Calculations on SrPbTi2O6 (space group Pmm2) (-2.25% biaxial strain parallel to (010)) with PBE0 yield a computed direct band gap of 4.064 eV.

Calculations on an atomically thin sheet of InTe with HSE06@PBE yield a computed direct band gap of 2.345 eV.

When unstrained BAs (zinc blende, F-43m) is measured, the smallest direct gap is 4.12 eV (300 K, spectroscopic ellipsometry). Calculations on cubic BAs (+1% (001) biaxial strain, out-of-plane dimension fixed) with HSE06@PBE yield a computed direct band gap of 3.929 eV.

In experiments on Mo0.25W0.75S2 (alloy, P63/mmc), the band gap is 2.27 eV (1 layer, 300 K, scanning tunnelling spectroscopy). Calculations on W3MoS8 (space group P-6m2) with r²SCAN yield a computed direct band gap of 1.669 eV.

Calculations on SiGe5 (space group I-4m2) with HSE yield a computed direct band gap of 1.094 eV.

Calculations on Pb2SO5 (space group C2/m) with GGA-PBEsol yield a computed direct band gap of 3.216 eV.

With HSE06@PBE, we obtain for MgPbO2 (space group P4mm) a computed direct band gap of 3.298 eV.

With GGA-PBE, we obtain for CsKAgInCl6 (space group P4/nmm) a computed direct band gap of 0.963 eV.

With HSE06@PBE, we obtain for SnGeSi2O8 (space group Cmm2) (uniaxial ε_[100] = -3%, ε⊥ = 0) a computed direct band gap of 4.364 eV.

Calculations on Y2NAs (space group P3m1) with HSE06@PBE yield a computed direct band gap of 2.010 eV.

Calculations on ScGe2SbTe5 (space group P3m1) with PBE0 yield a computed direct band gap of 1.268 eV.

As measured, AgCl (Fm-3m) has a smallest direct gap of 5.15 eV. With PW91, we obtain for rock-salt AgCl a computed direct band gap of 2.867 eV.

Calculations on Zr3Ni3Sb4 (space group I-43d) (under 7.5 GPa pressure) with DFT-LDA yield a computed direct band gap of 0.727 eV.

Calculations on BaSrZrSnO6 (space group F-43m) (+3% uniaxial strain parallel to [001]) with revTPSS yield a computed direct band gap of 4.292 eV.

Experimentally, ZrO2 (tetragonal, P42/nmc) has a smallest direct gap of 5.87 eV (film, nanostructure, 5 nm layers in Al2O3 nanolaminate, Al2O3 absorption subtracted, optical transmission and reflection). With RPBE, we obtain for ZrO2 (space group P4_2/nmc) (+3% (001) biaxial strain, out-of-plane dimension fixed) a computed direct band gap of 3.761 eV.

Calculations on Al2InGaO6 (space group P-3m1) (+1.6% biaxial strain parallel to (0001)) with HSE06@PBE yield a computed direct band gap of 4.001 eV.

Calculations on a sheet of NbSeI2 with r²SCAN yield a computed direct band gap of 0.870 eV.

With B3LYP, we obtain for As2Sn2O7 (space group Fd-3m) a computed direct band gap of 4.003 eV.

With rSCAN, we obtain for Rb4SnS4 (space group P-43m) a computed direct band gap of 2.323 eV.

Experiment gives unstrained ZnTiO3 (R-3) a band gap of 3.1 eV. With HSEsol, we obtain for ZnTiO3 (space group Pna21) (+3% biaxial strain in the (001) plane, other dimensions held) a computed direct band gap of 4.414 eV.

Calculations on half-Heusler VRuSb with HSE06+SOC yield a computed direct band gap of 1.677 eV.

With HSE06@PBE, we obtain for HgFI (space group P-4m2) a computed direct band gap of 1.446 eV.

With GGA-PBE, we obtain for SrMn2O4 (space group C2/c) (+1.5% uniaxial strain parallel to [100]) a computed direct band gap of 1.139 eV.

Calculations on Ca2Ge (space group Pnma) (-1.5% biaxial strain in the (001) plane) with r²SCAN yield a computed direct band gap of 0.572 eV.